| Compound | Space group | System | Theory | Remark | Result | lab value |
|---|---|---|---|---|---|---|
| Pd2CuIn | I4/mmm | - | DFT-r2SCAN | - | volume 15 Å³ per atom | - |
| HfZrNiP (012) | No. 11 | no spin | DFT-r2SCAN | - | surface energy 1.8 J/m² | - |
| CdSe2O5 (11-1) | No. 15 | - | r2SCAN+rVV10 | - | surface energy 0.3 J/m² | - |
| Zr6Rh7Al16 | No. 225 | - | DFT-r2SCAN | - | calculated band gap 0.0 eV | - |
| MgAg3Sn | No. 63 | - | r2SCAN+rVV10 | - | bulk modulus 84 GPa | - |
| RhGeTe4 | No. 12 | - | r2SCAN+rVV10 | - | surface energy of the lowest termination of the easiest face 0.23 J/m²; work function of the lowest termination of the easiest face 4.94 eV | - |
| CeIr3 (0001) | No. 166 | - | DFT-r2SCAN | on (0001), with the saddle 0.21 eV below the gas | barrier to splitting gaseous H2 in r2SCAN 0 eV | - |
| Ag8InAl7Te16 | No. 82 | - | r2SCAN, from the elastic constants | - | longitudinal sound speed of a polycrystal 3.59 km/s; shear sound speed of a polycrystal 1.78 km/s; Debye temperature from the elastic constants 187 K | - |
| SmAgSi | No. 189 | - | DFT-r2SCAN | - | volume 21 Å³ per atom | - |
| Zr3SnO8 | No. 215 | - | a fit to the RPA's screening (on r2SCAN's bands) | - | inverse range of the screening 1.49 Å⁻¹ | - |
| MnFe14Ga | No. 65 | - | DFT-r2SCAN | - | net moment 2.5 μB per atom | - |
| Pd2AuBi | Fm-3m | - | DFT-r2SCAN | - | density 14.10 g/cm³; cohesive energy 3.67 eV/atom; states at Fermi level 0.33 per eV per atom | - |
| Li2FeI4 | No. 111 | - | r2SCAN+rVV10 | - | elongation of the equilibrium shape 1.59; flatness of the equilibrium shape 1; share of the equilibrium shape on its main form of face 43 %; mean surface energy of the equilibrium shape 0.20 J/m²; formation energy of a 5 nm particle -0.827 eV per atom; sphericity of the equilibrium shape 0.89 | - |
| ScReSi | No. 62 | - | DFT-r2SCAN | - | elongation of the equilibrium shape 1.02; flatness of the equilibrium shape 1; share of the equilibrium shape on its main form of face 30 %; mean surface energy of the equilibrium shape 2.09 J/m²; formation energy of a 5 nm particle -0.431 eV per atom; sphericity of the equilibrium shape 0.95 | - |
| perovskite InCrO3 | - | - | DFT-HSE06 | - | calculated least direct gap 3.32 eV; calculated band gap with spin-orbit coupling 3.08 eV | - |
| Co2ZrAl | Fm-3m | - | DFT-r2SCAN | - | spin polarisation of the current, negative for the minority spin 0.00 %; lowest plasma frequency of any direction 3.96 eV; highest plasma frequency of any direction 3.96 eV; resistivity times mean free path 18.9 10⁻¹⁶ Ω m²; resistivity times mean free path, along the best axis 18.9 10⁻¹⁶ Ω m²; resistivity times mean free path, along the worst axis 18.9 10⁻¹⁶ Ω m² | - |
| Ni25Si9 | No. 147 | ion: C, by: interstitial, directions: 1 | a learned potential (on structures that it relaxed and DFT didn't) | - | migration barrier for interstitial C along the easiest path, by a learned potential 0.66 eV | - |
| Hf6N5 | No. 12 | - | DFT-r2SCAN | - | net moment 0.0 μB per atom | - |
| BaLaGaO4 | No. 19 | - | r2SCAN+rVV10 | - | volume 15 Å³ per atom | volume 15.42 Å³/atom (diffraction) |
| K2BeSnTe4 | No. 121 | - | DFT-HSE06 | - | calculated band gap 1.4 eV | - |
| telluropalladinite (Pd9Te4) | - | (110) surface | RPBE | - | adsorption energy of OOH by RPBE 4.45 eV | - |
| Co3Pd4 | No. 139 | - | DFT-r2SCAN | - | volume 13 Å³ per atom | - |
| Ag6ZnIn3 | No. 11 | - | DFT-r2SCAN | - | volume 19 Å³ per atom | - |
| Zn3BeSe4 | No. 121 | - | r2SCAN, without spin-orbit coupling, at 300 K | - | density-of-states mass of the electrons 0.16 mₑ; density-of-states mass of the holes 1.51 mₑ | - |
| GeSiO4 | P3121 | interstitial Cu | the study of a defect (r2SCAN, against HSE06's band edges) | - | defect's formation energy in mid-gap, under the growth that favours it 1.32 eV; interstitial's formation energy in mid-gap, from its element 1.32 eV | - |
| Ca2Cu12Zn5 | No. 166 | - | the RPA on formation and cohesion (on r2SCAN's orbitals) | - | formation energy by the RPA -0.12 eV per atom; cohesive energy by the RPA 2.63 eV per atom | - |
| orthorhombic aluminum tungstate | - | - | DFT-r2SCAN | - | volume 15 Å³ per atom | - |
| Fe4Ni15Si | No. 123 | - | DFT-r2SCAN | - | shear modulus 107 GPa; Young's modulus 275 GPa | - |
| U2Al | No. 12 | - | DFT-r2SCAN | - | shear modulus 61 GPa; Young's modulus 148 GPa | - |
| Pb2SeS | R-3m | - | r2SCAN+rVV10 | - | density 7.89 g/cm³; energy above competing phases 5 meV/atom; cohesive energy 3.64 eV/atom | - |
| Na2ZrTe3 | C2/m | - | DFT-r2SCAN | - | density 4.78 g/cm³; energy above competing phases -46 meV/atom; cohesive energy 3.58 eV/atom | - |
| BaY2S4 | No. 62 | - | evGW0 from r2SCAN | - | least direct gap by evGW0 3.49 eV | - |